First-principles data

| crystal | symmetry | system | method | remark | result | measured |
|---|---|---|---|---|---|---|
| MnO9P3Rb | No. 146 | - | PBE+U | - | largest spin moment on one atom 4.660 μB | - |
| ordered Sn0.75Si0.25O2 | No. 71 | +2.25% biaxial strain in the (001) plane | HSE06@PBE | - | theoretical band gap 2.83 eV | - |
| NaO3Ti | No. 99 | - | r²SCAN+rVV10 | - | volume 12.8 Å³/atom | - |
| AlGa2N4Y | No. 6 | +0.8% biaxial strain in the (001) plane | GGA-PBEsol | - | theoretical smallest direct gap 1.813 eV | - |
| La5O9Sc | No. 146 | - | GGA-PBEsol | - | theoretical band gap 3.75 eV | - |
| alpha-AlNaO2 | No. 166 | +1% uniaxial strain along [1-100] | PBE+D3 | - | mean electron mass 0.39 m_e | - |
| CuPt-ordered InGaP2 | R3m | +0.5% uniaxial strain along [0001] | PET-OMat-S (machine-learned potential) | - | lowest optical phonon at the zone centre (negative if imaginary) 57.98 cm⁻¹ | - |
| S | No. 152 | +2.25% biaxial strain in the (0001) plane, other dimensions held | GW (G0W0 from PBEsol) | - | theoretical band gap 3.24 eV | unstrained S (Fddd): band gap 2.5 eV |
| CHfNTa | No. 160 | - | GGA-PBEsol | - | density 14.26 g/cm³; mean distance to the nearest neighbour 2.219 Å; lattice constant a 3.162 Å; lattice constant c 15.55 Å; mean distance from the Ta site to its 6 nearest neighbours 2.223 Å | - |
| O8SiTiZr2 | No. 82 | - | WC | - | mean electron mass 2.13 m_e | - |
| CsKMgTe2 | P-4m2 | - | r²SCAN | - | mean electron mass 0.27 m_e | - |
| Ga4Mo | No. 71 | - | revPBE | doubtful | density of states within about 0.2 eV of the Fermi level 0.232 states/eV per atom | - |
| beta-NNbO | - | +1.5% biaxial strain in the (001) plane | MACE-MPA-0 (machine-learned potential) | - | volume 11.3 Å³/atom | unstrained NNbO (P21/c): volume 10.65 Å³/atom (diffraction) |
| Li3S3Sb | No. 161 | - | PET-OMAD-S (machine-learned potential) | - | volume 19.1 Å³/atom | - |
| Mn2NiS2Se | P3m1 | +1% biaxial strain in the (11-20) plane | GGA-PBEsol | doubtful | lattice constant a 3.512 Å; lattice constant c 8.644 Å; density 5.657 g/cm³; mean distance to the nearest neighbour 2.413 Å; shortest distance from Ni to its first shell of neighbours 2.281 Å; longest distance from Ni to its first shell of neighbours 2.285 Å | - |
| AgAl2Co | No. 123 | -1% biaxial strain in the (001) plane | r²SCAN | - | net moment 0.14 μB/atom | - |